{"formula": "ZnAl2Se4", "sg": "#38", "case": "compare: structure", "measured": "ZnAl2Se4 (I-4): volume 23.58 Å³/atom (diffraction)", "xc": "LDA", "DFT-LDA atomic volume [A^3/atom]": 22.78, "LDA formation energy [eV atom⁻¹]": -0.766}
{"formula": "Sr3CrRh2O9", "sg": "P4/mmm", "xc": "r²SCAN", "formation energy [eV atom⁻¹]": -2.1}
{"formula": "NaTi2VO6", "sg": "#63", "xc": "r²SCAN+rVV10", "density [g/cm^3]": 3.69, "energy above the convex hull of competing phases [meV atom⁻¹]": 42, "cohesive energy of the solid [eV atom⁻¹]": 6.28}
{"formula": "K2LaBiTe4", "sg": "#10", "xc": "HSE06+D3", "cell volume per atom [A^3/atom]": 36}
{"formula": "PtICl", "sg": "#166", "xc": "r²SCAN+rVV10", "formation energy [eV atom⁻¹]": -0.3}
{"formula": "VWC2", "sg": "#156", "xc": "r²SCAN", "cell volume per atom [A^3/atom]": 10}
{"formula": "TiBr3", "sg": "#148", "xc": "r²SCAN+rVV10", "net magnetic moment μ [Bohr magnetons per atom]": 0.0}
{"formula": "Cs3Ag3As2", "sg": "R-3m", "xc": "GGA-PBE", "density [g/cm^3]": 5.22, "energy above the convex hull of competing phases [meV atom⁻¹]": -60, "cohesive energy of the solid [eV atom⁻¹]": 2.32}
{"formula": "Tl3MgOF5", "sg": "#107", "xc": "HSE", "computed bandgap energy [eV]": 3.4}
{"formula": "EuSnF6", "sg": "#225", "xc": "r²SCAN", "remark": "the magnetic order is undecided", "net magnetic moment μ [Bohr magnetons per atom]": 0.9}
{"formula": "Be2NbN3", "sg": "#60", "xc": "r²SCAN", "net magnetic moment μ [Bohr magnetons per atom]": 0.0}
{"formula": "BaMgI4", "sg": "#125", "xc": "r²SCAN+rVV10", "net magnetic moment μ [Bohr magnetons per atom]": 0.0}